Computed values

SnSi3 (P-4m2) by LDA -> lattice parameter a 3.998 Å, lattice constant c 5.697 Å, calculated density 3.702 g/cm³, mean distance to the closest neighbouring atom 2.416 Å, mean interatomic distance between tin and its 4 nearest neighbouring atoms 2.538 Å
ordered In<sub>0.5</sub>Al<sub>0.5</sub>N(11-20) surface (R-3m, No. 166), 4.6 Å slab by PBEsol -> mean distance to the closest neighbouring atom 2.078 Å, film thickness measured between the outermost atomic centers 3.400 Å, shortest nearest-neighbor distance 1.985 Å
Pt<sub>2</sub>Pd<sub>4</sub>Si<sub>3</sub> (Amm2, No. 38) by r2SCAN -> ΔH<sub>f</sub> -0.72 eV atom⁻¹
Ti<sub>2</sub>AgCu(1 1 0) surface (P4mm, No. 99), 4.5 Å slab by PBEsol -> N(E) within ~0.2 eV of E<sub>F</sub> 1.282 states/eV per atom
ordered GaTe<sub>0.5</sub>Se<sub>0.25</sub>S<sub>0.25</sub> (P3m1, No. 156), substitutional Zn on the Ga site (site 1 of 4), site fraction 1/16 by LDA (remark: doubtful: the moment doesn't fit the electron count, so bands are partly filled on this k-mesh) -> net spin magnetisation per cell 0.544 μB, maximum site-projected spin moment 0.048 μB
MgSnSTe (R3m, No. 160) by SevenNet-l3i5 (machine-learned potential) -> volume 26.3 Å³ per atom
In4Te3 (R-3m) by LDA (remark: doubtful) -> N(E) within ~0.4 eV of E<sub>F</sub> 0.436 states/eV per atom
TaNbO<sub>5</sub> (P2/m, No. 10), substitutional Hf on the Ta site, site fraction 1/4 by PBEsol -> calculated max. energy gap near E<sub>F</sub> 2.113 eV, calculated highest occupied to lowest unoccupied eigenvalue gap 0.000 eV
Cd<sub>2</sub>AsCl(11-20) surface (R3m, No. 160), 8.8 Å slab by PET-MAD-S 1.6 (machine-learned potential) -> γ<sub>surf</sub> 0.21 J m-2
GaAlSb2 (P3m1), (11-20) surface, 4.4 Å film by BLYP+D3 -> ionization energy 4.78 eV
α-LiFeO2-type LiInO<sub>2</sub>(0 0 1) surface, 4.6 Å slab by HSE06@PBE -> calculated band gap 1.96 eV [experimental value: bulk LiInO2 (tetragonal, I41/amd): band gap = 4.0 eV (powder, UV-vis diffuse reflectance)]
Al5PAs3Sb (R3m), neutral Sb-on-As antisite (site 2 of 3), 70-atom cell, from the pure elements by SevenNet-0 (machine-learned potential) -> energy of formation 0.75 eV
ordered CuGa<sub>0.5</sub>Al<sub>0.5</sub>O<sub>2</sub> (P-3m1, No. 164), neutral Cu on the Ga site, referenced to the elemental phases, 32 atoms per supercell, biaxial ε<sub>∥</sub> = -1.2% in (0001) by PBEsol -> energy of formation 3.42 eV
B3As2Sb (Imm2), (100) surface, 6.9 Å film by PBE -> electron affinity χ 4.59 eV
orthorhombic MgGeN<sub>2</sub> by PET-MAD-S 1.6 (machine-learned potential) -> ΔH<sub>f</sub> -0.77 eV atom⁻¹
Hf2ZrS6 (C2/m), sheet, 1 layer by PBE (remark: doubtful) -> average electron effective mass 0.43 m_0
IrNi<sub>2</sub>Au(1 1 0) surface (Pmmm, No. 47), 4.3 Å slab by PBEsol -> N(E) within ~0.2 eV of E<sub>F</sub> 1.482 states/eV per atom, spin polarization near E<sub>F</sub> -22.67 %, maximum site-projected spin moment 0.809 μB
rutile-type CrO<sub>2</sub>(1 0 0) surface, 4.4 Å slab by PBEsol -> net magnetic moment μ 0.67 Bohr magnetons per atom
CsCl-type CsBr(1 1 0) surface, 9.0 Å slab by PBEsol -> electron affinity χ 1.32 eV
Ga<sub>2</sub>AlP<sub>2</sub>As(11-20) surface (P3m1, No. 156), 3.9 Å slab by PBE -> electron affinity χ 3.70 eV
CsAlBr4 (Pnma) by PBE -> lattice parameter a 12.63 Å, cell parameter along the b axis 7.697 Å, lattice constant c 10.30 Å, calculated density 3.179 g/cm³, mean distance to the closest neighbouring atom 2.590 Å, shortest nearest-neighbor distance 2.316 Å [experimental value: a = 12.214, b = 7.53, c = 9.929 Å (293 K, diffraction, on the paper's own axes)]
Na2LiTe3 (Cmcm), (100) surface, 21.1 Å film by PBEsol -> N(E) within ~0.2 eV of E<sub>F</sub> 0.377 states/eV per atom
ScInAlN3 (P3m1), neutral In-on-Al antisite, 24-atom cell, from the pure elements by r2SCAN (remark: doubtful: it includes the strain energy of another functional's geometry) -> energy of formation 3.36 eV
ThCo2Sn2 (P4/nmm), (100) surface, 4.4 Å film by PBEsol -> net magnetic moment μ 0.03 Bohr magnetons per atom